DFT results

Crystal & Symmetry & Case & Functional & Remark & Result & measured \\
\hline
Zr$_{3}$Hf$_{5}$N$_{2}$ & #15 & neutral zirconium vacancy defect (Vac$_{\mathrm{Zr}}$) (13-fold site), 40-atom supercell & DFT (PBEsol) & - & mean density of states in a window of roughly ±0.4 eV centred on E$_{F}$ 0.870 states/eV per atom & - \\
GaPtBa & #198 & (001) face, film thickness 3.4 Å & r²SCAN+rVV10+SOC & doubtful: it includes the strain energy of another functional's geometry & E$_{surf}$ 0.97 J/m2 & - \\
chalcopyrite ZnSiP2 & I-42d & Rh substituting for Zn, 1 in 8 & DFT (PBEsol) & doubtful & calculated largest E$_{g}$ near the Fermi energy 0.473 eV & ZnSiP2 (chalcopyrite, I-42d): band gap 2.1 eV (earlier experiments on single crystals) \\
Hg (mercury) & #194 & (0001) face, film thickness 13.3 Å & DFT (PBEsol) & - & E$_{surf}$ 0.31 J/m2 & - \\